With DD-PBE0, we obtain for hexagonal LiO (P63/mmc) a calculated maximum gap around the Fermi energy of 5.955 eV and a calculated ε(lowest unoccupied) − ε(highest occupied) of 5.955 eV. In experiments on it, the optical gap is 3.0 eV (powder, 295 K, UV/Vis diffuse reflectance).
With HSE06+D3(BJ), we obtain for SbAsTe₃ (Pnma, #62) a calculated maximum gap around the Fermi energy of 0.652 eV and a calculated ε(lowest unoccupied) − ε(highest occupied) of 0.652 eV.
Calculations on Pb₇S₅Se₂ (R3̄m, #166) with GW (G0W0 from PBE) yield a calculated maximum gap around the Fermi energy of 0.622 eV and a calculated ε(lowest unoccupied) − ε(highest occupied) of 0.622 eV.
Calculations on Ce_Sr in B1 SrO (on 1 of 16 sublattice sites) with PBEsol+SOC (remark: doubtful: the moment doesn't fit the electron count, so bands are partly filled on this k-mesh) yield a calculated maximum gap around the Fermi energy of 2.906 eV and a calculated ε(lowest unoccupied) − ε(highest occupied) of 0.000 eV. In experiments on undoped SrO (Fm-3m), the band gap is 5.7 eV.
With AM05, we obtain for P_N in AgBC₄N₄ (P4̄3m, #215) (on 1 of 16 sublattice sites) a calculated maximum gap around the Fermi energy of 3.566 eV and a calculated ε(lowest unoccupied) − ε(highest occupied) of 3.566 eV.
Calculations on Cl substituting for S (next to 1 Re and 2 W) in a sheet of TaWReS6 (1 in 30) with HISS yield a calculated maximum gap around the Fermi energy of 1.637 eV, a calculated ε(lowest unoccupied) − ε(highest occupied) of 1.637 eV, a net spin magnetisation per cell of 1 μ_B and a maximum site-projected spin moment of 0.678 μ_B.
With HISS, we obtain for ZnBaO₂ (Cmcm, #63) a calculated maximum gap around the Fermi energy of 4.733 eV and a calculated ε(lowest unoccupied) − ε(highest occupied) of 4.733 eV.
With r2SCAN+rVV10, we obtain for N_O in AcOH (R3̄m, #166) (on 1 of 8 sublattice sites) (remark: doubtful: the run may have ended in a false, metastable or unconverged electronic or spin state) a calculated maximum gap around the Fermi energy of 2.742 eV and a calculated ε(lowest unoccupied) − ε(highest occupied) of 0.000 eV.
With HSE06 hybrid DFT, we obtain for In_Hg in Ga₂HgS₂Se₂ (P1, #1) (on 1 of 5 sublattice sites) a calculated maximum gap around the Fermi energy of 1.968 eV and a calculated ε(lowest unoccupied) − ε(highest occupied) of 0.000 eV.
With HSE06 hybrid DFT, we obtain for Sn substituting for Bi in Na2Li2CaBi2 (R-3m) (1 in 8) a calculated maximum gap around the Fermi energy of 0.729 eV and a calculated ε(lowest unoccupied) − ε(highest occupied) of 0.000 eV.
With r2SCAN meta-GGA, we obtain for InGa2As3 (P1) a calculated maximum gap around the Fermi energy of 0.569 eV and a calculated ε(lowest unoccupied) − ε(highest occupied) of 0.569 eV.
With HSE06 hybrid DFT, we obtain for V_Sb[0] (next to 1 Al, 1 Ga and 2 In) in Al₂GaIn₃Sb₆ (P2, #3) (periodic cell with 24 atoms) a calculated maximum gap around the Fermi energy of 0.446 eV and a calculated ε(lowest unoccupied) − ε(highest occupied) of 0.000 eV.